Simulation summary

formula, space group, case, experiment, functional, volume [Å³/atom]
barium iron oxide (Ba2Fe6O11), No. 174, -, Ba2Fe6O11 (Pnnm): volume 13.97 Å³/atom (diffraction), r2SCAN+U, 15.5
tantalum sulfide (Ta2S5), No. 12, -, -, rev-vdW-DF2, 22.0
magnesium iron indium nitride (Mg3FeInN4), No. 10, -, -, r²SCAN, 12.1
β-Ga2O3, No. 12, spin-unpolarized, "Ga2O3 (C2/m): volume 10.44 Å³/atom (273 K, diffraction)", r2SCAN+rVV10, 10.4
silver titanium vanadium oxide (AgTiVO5), No. 139, -, -, r²SCAN, 17.2
Zr2TiO6, C2/c, -, -, r²SCAN, 13.4
niobium molybdenum oxide (Nb2MoO6), No. 5, -, -, r2SCAN+rVV10, 11.3
iron cobalt silicide (FeCo2Si5), No. 166, spin-unpolarized, -, r²SCAN, 12.0
Al2MoTe4, Cmcm, -, -, r2SCAN+rVV10, 33.7
radium gold tin sulfide (RaAu2SnS4), No. 50, -, -, r²SCAN, 28.6
Hf2NiGe, P21/m, -, -, r²SCAN, 17.3
ScTa6Ge, Pmma, -, -, r²SCAN, 18.4
iron aluminum germanide (FeAlGe2), No. 166, -, -, r²SCAN, 17.9
manganese gallium chloride (MnGa2Cl8), No. 7, -, -, r2SCAN+U+rVV10, 25.5
Bi2TeSe6, C2/m, -, -, r2SCAN+rVV10, 30.8
intermetallic La12CoNi6, No. 204, -, -, r²SCAN, 27.0